First-principles data

HSE06 hybrid DFT run on xenotime thulium(III) phosphate finished: volume per atom = 11.5 A^3/atom [expt.: volume = 11.62 Å³/atom (diffraction)]
HSE06 hybrid DFT run on cubic tricopper nitride finished: theoretical Eg = 0.97 eV [expt.: optical gap = 1.92 eV (anti-ReO3, UV-vis absorption)]
GGA-PBEsol run on zircon gadolinium orthovanadate finished: bulk modulus = 132 GPa [expt.: bulk modulus = 114.6 GPa (powder, ultrasonic measurements)]
DFT-LDA run on tetragonal LaAu2Ge2 (#139) finished: length of lattice vector a = 4.388 angstrom, unit-cell parameter c = 10.328 angstrom [expt.: a = 4.422, c = 10.45 Å (ThCr2Si2-type tetragonal, 300 K, powder XRD)]
revPBE, under hydrostatic pressure run on ilmenite-type magnesium titanium trioxide finished: bulk modulus = 148 GPa [expt.: bulk modulus = 161 GPa (single crystal, high-pressure single-crystal X-ray diffraction)]
GGA-PBE run on KF (Fm-3m) finished: second-order elastic constant C33 = 58.9 GPa, second-order elastic constant C44 = 13.6 GPa, second-order elastic constant C66 = 13.6 GPa [expt.: C44 = 12.5 GPa (rocksalt)]
AM05 run on NaCaB5O6(OH)6·5H2O (P-1) finished: second-order elastic constant C33 = 66.4 GPa, second-order elastic constant C44 = 19.7 GPa, second-order elastic constant C66 = 17.8 GPa
BEEF-vdW run on rocksalt rubidium bromide (#225) finished: bulk modulus = 12 GPa [expt.: bulk modulus = 13 GPa (NaCl structure, 298 K, adiabatic)]
revPBE+D3 run on H-phase Ti2AlN finished: volume per atom = 12.5 A^3/atom
GGA-PBEsol run on monoclinic zinc hexathiohypodiphosphate (#12) finished: length of lattice vector a = 5.911 angstrom, b lattice parameter = 10.241 angstrom, unit-cell parameter c = 6.907 angstrom, β = 106.39 ° [expt.: a = 5.958, b = 10.325, c = 6.765 Å (monoclinic layered, single crystal, single-crystal XRD, on the paper's own axes)]
r2SCAN+U, with HSE06's ε∞ run on corundum-type Co4Nb2O9 finished: ε(0) = 18.1 [expt.: static permittivity = 11 (ceramic, at microwave frequency)]
B3LYP run on zincblende copper monofluoride finished: theoretical minimum direct band gap = 0.79 eV
OFR2 run on cubic platinum diarsenide (#205) finished: ΔHf = -0.59 eV per atom [expt.: formation enthalpy = -176 kJ/mol (give or take 0.051, at 298 K, from decomposition pressures by torsion effusion)]
r2SCAN+rVV10, corrected for spin-orbit coupling run on hexagonal Th7Rh3 (#186) finished: ΔHf = -0.60 eV per atom [expt.: formation enthalpy = -757.3 kJ/mol (hexagonal, 298 K)]
optB88-vdW run on tetragonal CeRu2Si2 (#139) finished: total magnetic moment per atom = 0.00 μB per atom
HSE06+D3 run on germanium finished: orientation-averaged shear modulus G = 58.5 GPa, Young's modulus (isotropic average) = 141 GPa, isotropic transverse contraction ratio = 0.202, second-order elastic constant C11 = 135 GPa, second-order elastic constant C12 = 50.5 GPa, second-order elastic constant C13 = 50.5 GPa [expt.: shear modulus = 55 GPa (polycrystal, 298 K), Young's modulus = 132 GPa, Poisson's ratio = 0.26 (296 K), C11 = 128.9 GPa (single crystal, 298 K), C12 = 48 GPa (diamond)]
rVV10 run on monoclinic CsBa2SnS4Cl (#14) finished: length of lattice vector a = 10.049 angstrom, b lattice parameter = 8.910 angstrom, unit-cell parameter c = 12.586 angstrom, β = 90.71 °
PBE+D3 run on forsterite (dimagnesium silicate) (#62) finished: ΔHf = -2.90 eV per atom [expt.: formation enthalpy = -2176.9 kJ/mol, or -3.2232 eV/atom (single crystal, 298.15 K, HF solution calorimetry)]
revPBE+D3 run on B1 potassium bromide finished: length of lattice vector a = 6.614 angstrom [expt.: a = 6.59 Å (298 K)]
GGA-PBE run on spinel ZnCr2Se4 finished: volume per atom = 21.2 A^3/atom
PBE+D3, Reuss's bound, as under hydrostatic pressure run on hcp zinc metal finished: bulk modulus = 76 GPa [expt.: bulk modulus = 59.8 GPa (300 K)]
PBE0 run on sulvanite Cu3VS4 (#215) (remark: the highest polar mode's) finished: TO(Γ) frequency = 465 cm^-1
B3LYP run on Th2Se5 (Pbcn) finished: length of lattice vector a = 8.161 angstrom, b lattice parameter = 10.833 angstrom, unit-cell parameter c = 8.169 angstrom [expt.: a = 7.922, b = 10.716, c = 7.938 Å (diffraction, on the paper's own axes)]
optB86b-vdW run on D024 TiPd3 (#194) finished: length of lattice vector a = 5.506 angstrom, unit-cell parameter c = 8.993 angstrom [expt.: a = 5.489, c = 8.964 Å (DO24)]
r2SCAN+D4 run on skutterudite PrRu4P12 finished: ΔHf = -0.78 eV per atom
MACE-MPA-0 (a learned potential that was trained on PBE), at its own relaxed structure and not DFT's run on tetragonal Cr5B3 (#140) finished: ΔHf = -0.42 eV per atom [expt.: formation enthalpy = -248.9 kJ/mol (tetragonal, 298 K)]
BLYP run on monoclinic Ba3V4O13 (#15) (remark: it relaxed far from the starting structure) finished: optical permittivity ε_opt = 3.32
OFR2 run on rocksalt ytterbium(II) sulfide (#225) finished: volume per atom = 20.7 A^3/atom [expt.: volume = 22.87 Å³/atom (diffraction)]
GGA-PBEsol run on nickelphosphide (trinickel phosphide) finished: length of lattice vector a = 8.836 angstrom, unit-cell parameter c = 4.321 angstrom [expt.: a = 8.954, c = 4.386 Å (tI32)]
rev-vdW-DF2 run on tetragonal BaMn2P2 (#139) finished: bulk modulus = 91 GPa
HSE06+D3 run on LiV3O8 (P21/m) (remark: the highest of several in any direction) finished: wavenumber of the LO mode at the zone centre = 1126 cm^-1
PBE+D3 run on cubic BAs (F-43m) (remark: of the electrons alone, at long wavelengths) finished: refractive index = 3.12, refractive index anisotropy (Δn) = 0.000 [expt.: refractive index = 3.29 (zincblende, 298 K)]